DFT-PBE gives ordered Ag₂Sb₀.₂₅As₀.₇₅ [No. 38] a density of 8.461 g/cm³, a mean distance to the nearest neighbour of 2.743 Å, a lattice constant a of 4.182 Å, a lattice constant b of 8.396 Å, a lattice constant c of 13.52 Å and a mean distance from the Ag site to its first shell of neighbours of 2.936 Å. SevenNet-0 (machine-learned potential) predicts that Hf3ZrSe8 [P-4m2] has a shear modulus (Hill average) of 17.34 GPa, a Young's modulus (Hill average) of 49.09 GPa, an elastic constant C11 of 122.7 GPa, an elastic constant C12 of 109.3 GPa, an elastic constant C13 of 68.33 GPa and an elastic constant C33 of 136.7 GPa. DFT-PBE predicts that GeO₆Si₂ [No. 5] ((001) biaxial strain, ε = -0.5%) has a longest distance from Ge to its first shell of neighbours of 1.754 Å and a strain normal to the (001) plane of 0.183 %. RPBE gives Au₂CoCu [No. 12] ((100) biaxial strain, ε = -1%) a net moment of 0.46 μB per atom. Experiment gives TiPO4 (Cmcm) a = 5.298, b = 7.911, c = 6.347 Å (X-ray diffraction, on the paper's own axes). DFT-PBEsol predicts that TiPO₄ (titanium(III) orthophosphate) [No. 63] has a lattice constant a of 5.469 Å, a lattice constant b of 8.015 Å, a lattice constant c of 5.816 Å, a density of 3.722 g/cm³ and a mean distance to the nearest neighbour of 1.612 Å. LAK predicts that MgHg2S3 [Pmn21] has a hole mass (harmonic mean over directions) of 0.480 m_e. As measured, LaAlO3 (R-3c) has a bulk modulus of 195.8 GPa (average of Carpenter et al.'s measured elastic constants). DFT-PBE gives cubic perovskite lanthanum aluminium oxide a bulk modulus of 193 GPa. DFT-PBEsol predicts that ordered Mg₀.₇₅Cd₀.₂₅O [No. 221] ((110) plane strained biaxially by +2%, remaining dimensions unchanged) has an energy relative to the unstrained cell of 8.894 meV/atom and a mean in-plane stress, positive in tension of 6.773 GPa. DFT-PBE predicts that Cd2SeTe [R3m] (+2% biaxial strain in the (0001) plane) has a lowest optical phonon at the zone centre (negative if imaginary) of 32.02 cm⁻¹. Experimentally, MoS2 (P63/mmc) has a volume of 17.86 Å³/atom (diffraction). rev-vdW-DF2 predicts that 2H-moly disulfide [No. 194] has a volume of 17.9 Å³ per atom. DFT-PBE gives a 2D form of ordered AlSe₀.₅S₀.₅ (remark: without LO-TO splitting) a top optical phonon of 466 cm⁻¹. DFT-PBEsol predicts that a 2D form of MgO₄Sn₃ (biaxial strain ε∥ = +0.75%) has a mean distance to the nearest neighbour of 2.096 Å, a height between the outermost atoms of 2.344 Å and a longest distance from Sn to its first shell of neighbours of 2.252 Å. DFT-PBE gives Cd₆SeTe₅ [No. 157] ((0001) biaxial strain, ε = +1.6%) a lattice constant a of 8.139 Å, a lattice constant c of 7.495 Å, a density of 5.374 g/cm³, a mean distance to the nearest neighbour of 2.810 Å, a shortest distance from Se to its first shell of neighbours of 2.711 Å and a longest distance from Se to its first shell of neighbours of 2.734 Å. rVV10 gives CsCl-type lead monoselenide a mean Fermi velocity of 4.402 10⁵ m/s and an energy relative to the rocksalt structure of 234.2 meV/atom. DFT-PBE gives Al₁₀CoMo [No. 148] (-1% uniaxial strain parallel to [11̄00]) a theoretical band gap of 0.00 eV. CHGNet 0.3.0+D3(BJ) (machine-learned potential) predicts that orthorhombic silicon(IV) selenide [No. 72] ((001) biaxial strain, ε = +0.75%) has a lowest optical phonon at the zone centre (negative if imaginary) of 50.84 cm⁻¹.